Computed values

Task: estimate the GGA-PBE result for VAg3 [Pm-3m].
Answer: calculated bandgap energy 0.00 eV

Task: estimate the r2SCAN meta-GGA result for Hf2NbTi2C5 [Imm2].
Answer: average volume per atom 11.3 A^3/atom

Q: What does GGA-PBE give for a (10-10)-oriented surface of Fe2P-type Pt2Ge [P-62m] (slab thickness = 5.9 Å)?
A: The average nearest-neighbor distance is 2.478 Å, the geometric slab thickness excluding atomic radii is 4.118 Å and the minimum atomic pair distance r_min is 2.463 Å.

Q: What does GGA-PBE give for Ti5Si3C [P6_3/mcm]?
A: The D(E) averaged from about 0.4 eV below to about 0.4 eV above EF is 0.567 states/eV per atom.

Q: What does GGA-PBEsol give for CoNi3Si8 [Pmmm]?
A: The D(E) averaged from about 0.4 eV below to about 0.4 eV above EF is 0.197 states/eV per atom.

Task: estimate the rev-vdW-DF2 result for a sheet of Ga2Se2Te [R-3m] (2 layers).
Answer: average nearest-neighbor distance 2.613 Å, geometric thickness (center to center of the outermost atoms) 16.09 Å and average spacing between neighboring layers 9.525 Å

Task: estimate the GGA-PBEsol result for a (11-20)-oriented surface of alpha-titanium (slab thickness = 5.9 Å).
Answer: work function Φ 2.60 eV
As measured, Ti (P63/mmc) has a work function of 4.33 eV (approximate).

Task: estimate the GGA-PBE result for La4Mn2FeCoSn4 [I-42m].
Answer: average volume per atom 25.3 A^3/atom

Q: What does rev-vdW-DF2 give for a (001)-oriented surface of LiAgF4 [P2_1/c] (slab thickness = 8.1 Å)?
A: The electron affinity χ is 8.23 eV.

Task: estimate the GGA-PBEsol result for a (001)-oriented surface of monoclinic InGaO3 (slab thickness = 17.7 Å).
Answer: electron affinity χ 5.90 eV

Q: What does revPBE give for FeO [Fm-3m]?
A: The D(E) averaged from about 0.4 eV below to about 0.4 eV above EF is 0.714 states/eV per atom, the spin polarization ratio near the Fermi energy is -94.99 % and the max. atomic spin moment ms is 3.468 Bohr magnetons.
In the lab, it shows an ordered moment of 4.03 μB (for Fe, for the composition Fe₀.₉₉O, at 8 K, by neutron diffraction, on a powder).

Task: estimate the PBE+D3 result for a sheet of BiSb3Te6 [Cm] (1 layer).
Answer: electron affinity χ 4.08 eV